Simulation summary

Experimentally, HfAl (Cmcm) has a formation enthalpy of -79.79 kJ/mol (direct synthesis calorimetry). CrB-type HfAl was studied in r²SCAN, where its formation energy per atom equals -0.5 eV per atom.
Within isotropic Eliashberg theory in r²SCAN, Sc₃MgC₄ [Immm] is found to have an isotropic Migdal–Eliashberg critical temperature of 0.1 K.
Within GGA-PBEsol, LaPd₂Ga₃ [P6/mmm] is found to have a bulk modulus B_0 of 117 GPa.
Within the Boltzmann equation for a metal (on r²SCAN's electron-phonon coupling, with PBEsol's spin-orbit correction), eta-Hf₃N₂ is found to have an electron MFP at 300 K (r²SCAN, incl. SOC correction if any) of 7.2 nm, a phonon contribution to the electrical resistivity at 300 K of 30.23 μΩ-cm, a r2SCAN resistivity of a square wire of width 8 nm at 300 K, including any spin-orbit correction of 39.0 μΩ-cm, a Drude relaxation time at 300 K (r2SCAN, with any spin-orbit correction) of 13.3 fs, a r2SCAN electrical resistivity anisotropy ratio (max/min, including any SOC correction) of 1.77 and a phonon-limited resistivity at 300 K along the most conductive direction (r2SCAN, with any spin-orbit correction) of 21.49 μΩ-cm.
gadolinium scandate [Pnma] was studied in HSE06, where its high-frequency dielectric constant equals 4.20, its frequency of the lowest Γ-point optical mode equals 85 cm^-1, its maximum zone-center phonon frequency with LO-TO splitting equals 687 cm^-1, its zero-frequency birefringence equals 0.81 and its frequency of the softest polar mode equals 99 cm^-1.
Within r²SCAN+U, Ca₃Mn₂Si₃O₁₂ [I4₁/a] is found to have a maximum magnetic moment on an individual atom of 3.38 Bohr magnetons, a magnetisation μ_0M of 0.00 T and an E(lowest non-FM order) − E(FM) of -2 meV per magnetic atom.
Within r²SCAN, YSb5O14 [Pnma] is found to have an atomic volume of 15 Å3/atom.
Within r²SCAN+U, NiMnSc₂O₆ [P2₁/c] is found to have a bulk modulus B_0 of 201 GPa.
Y3Co13B2 [P6/mmm] was studied in r²SCAN, where its magnetic moment equals 1.0 μB/atom.
Within GGA-PBEsol, Ti₄WIr₃(321) [Im3̄m] is found to have a specific surface energy of 2.7 J/m2.
Sc₃Se₂S₂ [C2/m] was studied in phonons alone in r²SCAN, at 300 K, where its electron MFP at 300 K (r²SCAN, incl. SOC correction if any) equals 8.8 nm and its intrinsic (phonon-limited) resistivity ρ_e-ph at T = 300 K (r²SCAN plus SOC correction, if any) equals 32.77 μΩ-cm.
Within GGA-PBEsol, La₇Ni₃ [P6₃mc] is found to have a ρ(300 K) of 280 μΩ-cm.